First-principles data

When Fe2Co3Cu3 in P-4m2 is calculated with revTPSS, the net magnetization is 1.34 μB per atom. When rhombohedral RuSc₂LaO₆ in #146 (+6.75% shear deformation between [0001] and [11̄00]) is calculated with HSE06+D3(BJ)-ATM, the net magnetization is 0.10 μB per atom. We ran PBE+D3(BJ) on trigonal MoYSe₃ in #156 and found that its net magnetization is 0.24 μB per atom. We ran DFT (PBE) on orthorhombic VLi₂Se₂ in #42 and found that its net magnetization is 0.60 μB per atom. When tetragonal Mn₂HfSr₃O₉ in #99 is calculated with HSE06 hybrid DFT, the net magnetization is 0.00 μB per atom. When trigonal ordered HgMn₂Se₂.₅Te₀.₅ in #156 is calculated with DFT-LDA, the net magnetization is 1.66 μB per atom. We ran DFT (PBEsol) on Mn2SeTe in P-6m2 (-2.4% uniaxial strain along [0001]) and found that its net magnetization is 0.00 μB per atom. When orthorhombic Ir₂FeMoB₂ in #31 (-2% biaxial strain parallel to (010)) is calculated with DFT (PBEsol), the net magnetization is 0.33 μB per atom. When Eu2CdZn in P4/mmm (at 1 GPa) is calculated with r2SCAN meta-GGA, the net magnetization is 3.52 μB per atom. We ran WC on V6O7F5 in Amm2 (Amm2 order with 60% unlike pairs) and found that its net magnetization is 0.61 μB per atom. We ran WC on MnP-type FeP in Pnma (+1% biaxial strain in the (010) plane) and found that its net magnetization is 0.00 μB per atom. We ran PBE+U on monoclinic FeLiNa₃O₃ in #9 and found that its net magnetization is 0.00 μB per atom. We ran HSE06 hybrid DFT on rhombohedral copper stannate (CuSnO₃) in #148 (remark: not the ground state) and found that its net magnetization is 0.00 μB per atom. When VSn2S3Se3 in P3m1 is calculated with DFT-LDA, the net magnetization is 0.12 μB per atom. When triclinic CoRe₃La₅O₁₆ in #2 is calculated with r2SCAN meta-GGA, the net magnetization is 0.20 μB per atom. As measured, CoRe3La5O16 (P-1) has a saturation moment per atom of 0.052 μB (powder, in a saturating field, 2 K, SQUID magnetization at 5 T). We ran PBE+U on SmLaRh2Cu2 in Imm2 and found that its net magnetization is 1.02 μB per atom.